PBE+D3(BJ) predicts that AlBNP (P-6m2) (+1.5% biaxial strain in the (0001) plane) has a unit-cell parameter a of 3.208 Å, a unit-cell edge length c of 6.447 Å, a mass density of 2.392 g/cm³, an average nearest-neighbor distance of 1.852 Å, a minimum distance from N to its nearest neighbors of 1.852 Å and a largest N–ligand distance in the first coordination shell of 1.852 Å.
PBE predicts that a sheet of CdBr2 (-0.75% biaxial strain in its plane) has a total energy per atom referenced to zero strain of 0.759 meV per atom and a mean normal membrane stress (tension positive) of -0.277 N/m.
r2SCAN predicts that MnPdGe (P-62m) (spins ferromagnetic) has a ΔHf of -0.42 eV atom⁻¹.
WC gives ZrN (zirconium nitride) (P6₃/mmc, #194) (-0.8% biaxial strain in the (0001) plane) (remark: doubtful) a mean Fermi velocity ⟨vF⟩ of 4.807 10⁵ m/s.
r2SCAN gives Hf₃Mo₃Sn₂ intermetallic (R32, #155) a ΔHf of -0.15 eV atom⁻¹.
PBE gives S1 Se2 Te1 Zn4 (Pm, #6) (+1.5% biaxial strain in the (010) plane, other dimensions held) a direction-averaged hole mass mh (harmonic mean) of 0.238 mₑ.
BLYP gives ordered Hf₀.₅Ti₀.₅O₂ (P-4m2, #115) a ΔHf of -3.33 eV atom⁻¹. In the lab, Hf0.5Ti0.5O2 (orthorhombic alpha-PbO2 type, disordered, Pbcn) shows a formation enthalpy of -3.513 eV/atom (powder, 298 K, oxide-melt solution calorimetry with tabulated oxide enthalpies).
rev-vdW-DF2 gives Br2 Cl4 Cs2 Pb1 Sn1 (I4/mmm, #139) a ΔHf of -1.61 eV atom⁻¹.
PBE gives Ba₂O₃ (barium oxide) (I4₁md, #109) a frequency of the lowest Γ-point optical mode (negative values denote imaginary frequencies) of 43.53 cm^-1, a one-third of the trace of the high-frequency dielectric tensor of 3.999, an isotropically averaged refractive index n(λ → ∞) of 2.000 and a linear birefringence (e-ray index minus o-ray index) of -0.010.
MACE-MPA-0 (machine-learned potential) gives double perovskite Ba₂FeMoO₆ (at 6 GPa) a V/N of 13.2 Å³ per atom. In the lab, Ba2FeMoO6 (Fm-3m) at ambient pressure shows a volume of 13.13 Å³/atom (diffraction).
vdW-DF-cx predicts that Li2PbSn (P4/mmm) (-1.5% uniaxial strain along [110]) has a frequency of the lowest Γ-point optical mode (negative values denote imaginary frequencies) of 35.47 cm^-1.
HSE06@PBE gives In3GaTeSe3 (P3m1) (+2% uniaxial strain along [0001], other dimensions held) a calculated band gap of 1.03 eV.